At the DFT-HSE06 level, monoclinic Cu$_{2}$BeSiSe$_{4}$ (Pc) shows a calculated energy gap of 2.41 eV. At the DFT-HSE06 level, orthorhombic RbCdCl$_{3}$ (Pnma) shows a calculated energy gap of 5.12 eV. According to DFT-r2SCAN, monoclinic CsIr$_{5}$S$_{8}$ (C2/m) has a calculated energy gap of 0.89 eV. At the r2SCAN+rVV10 level, orthorhombic NbO$_{2}$ (Cmmm) shows a calculated energy gap of 0.00 eV. As measured, NbO2 (I41/a) has a band gap of 0.88 eV. According to DFT-HSE06, CuMgN (P63/mmc) has a calculated energy gap of 1.01 eV. At the DFT-r2SCAN level, CuMn3Se4 (P-43m) shows a calculated energy gap of 0.00 eV. At the DFT-HSE06 level, monoclinic ordered Hg$_{0.25}$Cd$_{0.5}$Zn$_{0.25}$Sb (Pc) shows a calculated energy gap of 0.30 eV. According to r2SCANh, LiTiOF3 (P21) has a calculated energy gap of 4.28 eV. At the DFT-r2SCAN level, PrTiN2 (Pnma) (remark: 4f levels left out) shows a calculated energy gap of 0.00 eV. According to DFT-HSE06, hexagonal Li$_{2}$O$_{2}$ (P6$_{3}$/mmc) has a calculated energy gap of 4.44 eV. In the lab, it shows an optical gap of 3.0 eV (powder, 295 K, UV/Vis diffuse reflectance). According to DFT-HSE06, hexagonal K$_{3}$LiCuSiAs$_{3}$ (P$\bar{6}$) has a calculated energy gap of 0.71 eV. According to r2SCAN+rVV10, trigonal Li$_{2}$Ag$_{4}$Te$_{3}$ (P$\bar{3}$m1) has a calculated energy gap of 0.25 eV. At the DD-RSH-CAM with spin-orbit coupling level, monoclinic Ra$_{2}$SiO$_{4}$ (C2/m) shows a calculated energy gap of 6.96 eV. According to DFT-r2SCAN, BeO (P42/mnm) has a calculated energy gap of 8.09 eV. In experiments on BeO (wurtzite, P63mc), the band gap is 10.6 eV. At the DFT-HSE06 level, Pd3SnO8 (P21/c) shows a calculated energy gap of 1.48 eV. At the DFT-HSE06 level, TiRuO4 (Cmmm) shows a calculated energy gap of 1.43 eV.